Simulation summary

scandium oxide (Sc2O3) (#206), temperature: 300
functional: Boltzmann equation in PET-MAD, on a structure that the potential relaxed and DFT didn't
fractional contribution of the wave-like channel to κph at T = 300 K from the BTE using a machine-learning potential (MLP): 9.42 %
four-phonon scattering fraction for heat-carrying phonons at 300 K (BTE, MLIP): 2.6 %
phonon mean free path at 50% cumulative lattice thermal conductivity at 300 K (BTE, machine-learning potential): 72.5 nm
κ_lat (a axis, 300 K, MLIP-BTE): 12.63 W/(m K)
lattice thermal conductivity along the b axis at 300 K from the Boltzmann transport equation with a machine-learning potential: 12.63 W/(m K)
lattice thermal conductivity along the c axis at 300 K (BTE, MLIP): 12.63 W/(m K)
measured: thermal conductivity = 18 W/(m K) (295 K), thermal conductivity = 16.5 W/(m K) (bixbyite, 303 K, undoped)

HT-clinoenstatite MgSiO3
functional: derived from AMSET without the carriers' screening of phonons (r2SCAN's bands fitted to HSE06's, with spin-orbit coupling), and from the phonons' Boltzmann equation (r2SCAN)
figure of merit zT at 600 K and optimal electron doping, with κl scaled from its 300 K value: 0.0213

Y5CuPb3 (P63/mcm)
functional: r²SCAN
B0: 64 GPa

BaCuSn2 intermetallic (#63)
functional: GGA-PBEsol
ΔEf: -0.5 eV per atom

cesium mercury iodide (Cs2HgI4) (#11)
functional: r2SCAN, of the electrons alone, at long wavelengths
Δn: 0.074
refr. index: 1.892

Pb(C3H2O2N3)Br·H2O (#33)
functional: HSE
net magnetic moment μ: 0.0 μ_B/atom

Ca2(CN2)F2 (#164)
functional: r2SCAN+rVV10
B0: 84 GPa

lithium iron chromium oxide (Li3Fe5Cr10O24) (#8)
functional: r2SCAN+U
ρ: 4.65 g cm⁻³
decomposition energy ΔEd (compound minus competing phases): 9 meV atom⁻¹

bismuth nickel telluride (BiNiTe) (#198), (210) face, no spin
functional: r2SCAN+rVV10
work function: 4.5 eV

Ti6O (P-31c), (11-21) surface
functional: r²SCAN
surface energy γ: 2.3 J/m²

In2SbAs (#122)
functional: r2SCAN+rVV10
net magnetic moment μ: 0.0 μ_B/atom

calcium aluminum oxide (Ca6Al2O) (#12), (100) face
functional: r²SCAN
surface energy γ: 0.7 J/m²

Ho2Pt2Cd3 intermetallic (#65)
functional: r²SCAN
B0: 78 GPa

scandium indium sulfide (ScInS3) (#36)
functional: DD-RSH-CAM with spin-orbit coupling
theoretical band-gap energy: 3.2 eV

zirconium zinc oxide (Zr4Zn2O) (#12), (100) face
functional: r²SCAN
work function: 3.9 eV

V8Sn intermetallic (#148), spin-orbit: if heavy
functional: the bands' velocities (r2SCAN, with PBEsol's spin-orbit correction)
plasma energy ħω_p calculated with r2SCAN, including any SOC shift: 2.51 eV

cubic ZrN
functional: r²SCAN
ρ: 7.25 g cm⁻³
decomposition energy ΔEd (compound minus competing phases): 16 meV atom⁻¹
cohesive energy per atom: 7.18 eV per atom
electronic DOS g(EF): 0.32 per eV per atom
measured: density = 7.32 g/cm³ (theoretical density), cohesive energy = 335 kcal/mol

Zr3MnOs2 intermetallic (#123)
functional: r²SCAN
remark: the magnetic order is undecided
net magnetic moment μ: 0.4 μ_B/atom

Na3Sn4S8 (C2/m)
functional: G0W0 from r2SCAN
G0W0 band narrowing at the Fermi level (r2SCAN starting point): -10 %
G0W0 occupied bandwidth (r2SCAN starting point): 9.08 eV
quasiparticle residue ZF at the Fermi surface in G₀W₀ starting from r2SCAN: 0.666

alpha-ThNi2P2
functional: r2SCAN, for the best-conducting or the mean polarisation
remark: above a zero of ε1 at 0.78 eV that is too damped to count
Epl of the lowest plasmon mode (best-conducting or average polarization): 17.45 eV

Ti2ZnN MAX phase
functional: r²SCAN
ΔEf: -1.1 eV per atom

iridium indium boride (Ir2InB2) (#65), (130) face
functional: r²SCAN
remark: perhaps lowered by a distortion
surface energy γ: 0.0 J/m²

SrFeSbO5 (#15)
functional: r2SCAN+U
remark: without LO-TO splitting
highest optical phonon frequency at Γ: 813 cm^-1

tin silicide (SnSi3) (#221)
functional: time-dependent r2SCAN
energy of the dominant peak in the electron energy-loss spectrum from time-dependent DFT: 16.2 eV